Computed values

BEEF-vdW run on Zr2NiS4 (Cm), -4.5% uniaxial strain along [010], other dimensions held finished: theoretical Eg = 0.00 eV
SCAN run on RhNi5MnTa (Pmmm, orthorhombic) finished: average volume per atom = 11.9 A^3/atom
r2SCAN run on RhFeSrAs2 (C2, monoclinic) finished: crystallographic density Dx = 6.908 g/cm³, ⟨dNN⟩ = 2.501 Å, lattice parameter a = 5.640 Å, lattice parameter b = 16.94 Å, c lattice constant = 6.606 Å, ∠(a, c) of the conventional cell = 115.1 °
TASK run on antimony(V) chloride (P63/mmc, hexagonal), at 1.5 GPa (remark: doubtful) finished: harmonic mean of the directional hole effective masses = 3.817 m_e
WC run on Bi2FeZr6 (P-62m, hexagonal) finished: heat of formation = -0.39 eV per atom
MACE-MPA-0 (machine-learned potential) run on InScAl2N4 (P3m1) finished: single-crystal elastic constant C11 = 248.3 GPa, single-crystal elastic constant C12 = 110.2 GPa, single-crystal elastic constant C13 = 101.9 GPa, single-crystal elastic constant C33 = 272.4 GPa, single-crystal elastic constant C44 = -11.69 GPa
HSE06 run on Ta2Ti2HfN5 (R-3m, rhombohedral) (remark: doubtful) finished: electronic density of states near the Fermi level (within about 0.2 eV) = 0.302 states/eV per atom
r2SCAN+D4 run on Zn5MgS4Se2 (P3m1, trigonal), at 1 GPa finished: electron effective mass m* = 0.19 m_e
mBEEF run on Sn2CdPbTe4 (Imma, orthorhombic) (remark: doubtful: it includes the strain energy of another functional's geometry) finished: heat of formation = -0.29 eV per atom
HSE06 run on AuCuCs2Cl2Br4 (I4/mmm, tetragonal), -2% uniaxial strain along [100] finished: c lattice constant = 11.23 Å, crystallographic density Dx = 4.562 g/cm³, ⟨dNN⟩ = 2.641 Å, shortest Br–neighbor distance in the first coordination shell = 2.458 Å, distance from Br to its farthest first-shell neighbor = 2.994 Å, strain averaged over the two transverse directions = 0.692 %
PET-OMAD-S (machine-learned potential) run on BiSc4S3 (I4/mmm, tetragonal), +1% uniaxial strain along [110] finished: average volume per atom = 19.7 A^3/atom
HSE12 run on Swarts reagent (P63, hexagonal), at 4 GPa finished: theoretical Eg = 5.96 eV; vs lab value: SbF3 (Ama2) at ambient pressure: optical gap 4.3 eV (UV-vis-NIR absorption edge)
HSEsol run on In3Fe (P42/mnm, tetragonal) (remark: doubtful: a missing or small moment may come from starting with too little spin, or none) finished: theoretical Eg = 0.51 eV
WC run on SnAu3 (Fm-3m, cubic) (remark: doubtful) finished: mean carrier speed at the Fermi energy = 11.96 10⁵ m/s
PET-OMat-S+D3(BJ) (machine-learned potential) run on ordered Sn0.8Si0.2S0.8Se1.2 (P3m1, trigonal) finished: B0 = 40 GPa
MACE-MPA-0 (machine-learned potential) run on BiAlMg2O6 (R3, rhombohedral) finished: heat of formation = -2.24 eV per atom